At the PBEsol level, AgAuGa2Se8 [P-1] shows a mean atomic volume of 21.1 A^3/atom.
At the PBEsol level, BaS3V [Pm-3m] shows a mean atomic volume of 20.4 A^3/atom. Experiment gives BaS3V (P63/mmc) a volume of 22.06 Å³/atom (diffraction).
At the PBEsol level, Hf2S7SeZr2 [Cm] (at 8 GPa) shows a mean atomic volume of 19.8 A^3/atom.
According to r2SCAN, C2Mg [P42/mnm] ((110) biaxial strain, ε = -0.75%) has a mean atomic volume of 12.5 A^3/atom.
At the r²SCAN+D3(BJ) level, cubic CdSe [F-43m] shows a mean atomic volume of 28.5 A^3/atom. In experiments on CdSe (P63mc), the volume is 28.05 Å³/atom (diffraction).
At the r2SCAN level, Ag5NiSn2 [R3m] shows a mean atomic volume of 17.8 A^3/atom.
According to PET-OMAD-S (machine-learned potential), CdMgPb2Se6Sn2 [C2] has a mean atomic volume of 25.4 A^3/atom.
According to HSE06, F6HfLi2 [P-31m] (at 6 GPa) has a mean atomic volume of 10.2 A^3/atom. In the lab, F6HfLi2 (P-31m) at ambient pressure shows a volume of 11.06 Å³/atom (293 K, diffraction).
According to PET-MAD-S 1.6 (machine-learned potential), BiLiSr [P-6m2] has a mean atomic volume of 30.3 A^3/atom.
According to r²SCAN+rVV10, ClCoTe [C2/m] has a mean atomic volume of 21.4 A^3/atom.
At the PBEsol level, BaLi4P2 [R-3m] shows a mean atomic volume of 18.9 A^3/atom.
According to PET-OMAD-S (machine-learned potential), Pb2Te3 [C2/c] has a mean atomic volume of 32.9 A^3/atom.